DFT results

cubic ordered Al<sub>0.75</sub>Ga<sub>0.25</sub>P (P-43m, cubic)
functional: revPBE
mixing enthalpy with respect to F-43m GaP and F-43m AlP: 1.509 meV/atom

tetragonal Cs<sub>2</sub>AgF<sub>4</sub> (001) (I4/mmm, tetragonal), 14.8 Å slab
functional: GGA-PBE
DOS near E<sub>F</sub> (about ±0.2 eV): 0.457 states/eV per atom

hexagonal WSiC<sub>2</sub> (P6<sub>3</sub>mc, hexagonal), v<sub>Si</sub><sup>×</sup> defect, vs. pure elements, 32 atoms/cell
functional: SevenNet-0 (machine-learned potential)
E<sub>f</sub>: 5.3 eV

orthorhombic HfGe<sub>2</sub>SiO<sub>8</sub> (Cmmm, orthorhombic), v<sub>O</sub><sup>×</sup> defect (next to 1 Ge, 1 Hf and 1 Si), vs. pure elements, 24 atoms/cell
functional: GGA-PBE
remark: doubtful: it includes the strain energy of another functional's geometry
E<sub>f</sub>: 4.1 eV

tetragonal FeIn<sub>2</sub>S<sub>4</sub> (I4<sub>1</sub>/amd, tetragonal), Cl<sub>S</sub> defect, sublattice concentration 1/16
functional: MACE-MPA-0 (machine-learned potential)
ΔE<sub>sub</sub>: -0.7 eV

monoclinic Ca<sub>2</sub>MgWO<sub>6</sub> (P2<sub>1</sub>/c, monoclinic)
functional: r²SCAN
cell volume per atom: 12 A^3/atom
lab value: volume 11.60 Å³/atom (293 K, diffraction)

rhombohedral Cu<sub>2</sub>Al<sub>3</sub> (10-11) (R-3m, rhombohedral), 7.3 Å slab
functional: SevenNet-0 (machine-learned potential)
surface energy γ: 1.0 J/m^2

monoclinic Sn<sub>2</sub>Ge<sub>3</sub>SiN<sub>8</sub> (Cm, monoclinic)
functional: GGA-PBEsol
theoretical maximum gap around the Fermi energy: 1.141 eV
theoretical E<sub>LUMO</sub> − E<sub>HOMO</sub>: 1.141 eV

orthorhombic ZrRuP, S<sub>P</sub> defect, sublattice concentration 1/8
functional: PET-MAD-S 1.6 (machine-learned potential)
ΔE<sub>sub</sub>: 0.7 eV

tetragonal Cs<sub>2</sub>PdCl<sub>4</sub> (P4/mmm, tetragonal), v<sub>Pd</sub><sup>×</sup> defect, periodic cell with 28 atoms
functional: GGA-PBEsol
remark: doubtful: the moment doesn't fit the electron count, so bands are partly filled on this k-mesh
total magnetization of the cell: 1.018 μB
maximum site-projected spin moment: 0.195 μB

Ti2GeSi3 (C2), (100) surface, 8.4 Å film
functional: GGA-PBEsol
mean nearest-neighbour distance: 2.535 Å
z<sub>max</sub> − z<sub>min</sub> of the slab's atomic positions: 6.455 Å
shortest nearest-neighbor distance: 2.490 Å

trigonal ordered In<sub>0.5</sub>Ga<sub>0.5</sub>Sb (11-20) (P3m1, trigonal), 6.7 Å slab
functional: HSE06
EA: 4.2 eV